Formula	Space group	System	Theory	Average volume per atom [A^3/atom]	measured
BiSbO₄	P4̄m2	-	PET-OMat-S (machine-learned potential)	13	BiSbO4 (C2/c): volume 12.86 Å³/atom (293 K, diffraction)
Ca₃CTe	Pm3̄m	[001] axis strained uniaxially by -2.25%	RPBE	26	-
aluminum niobium oxide AlNbO₄	Imm2	(001) in-plane biaxial strain of +3%	PET-MAD-S 1.6 (machine-learned potential)	17	-
Pd3Cu3Sn2	R-3m	at 8 GPa	PET-MAD-S 1.6 (machine-learned potential)	14	-
NaNbO3	Amm2	-3% uniaxial strain along [010]	PBEsol	12	unstrained NaNbO3 (Pbcm): volume 11.89 Å³/atom (diffraction)
GaSb₃SeTe₅	Pm	-	PET-OMat-S+D3(BJ) (machine-learned potential)	29	-
TiGeO4	Cmmm	-0.8% biaxial strain in the (001) plane	PET-OMat-S+D3(BJ) (machine-learned potential)	10	-
rocksalt PbSe	-	(001) in-plane biaxial strain of +1%	GFN1-xTB (tight binding)	26	unstrained PbSe (Fm-3m): volume 28.71 Å³/atom (diffraction)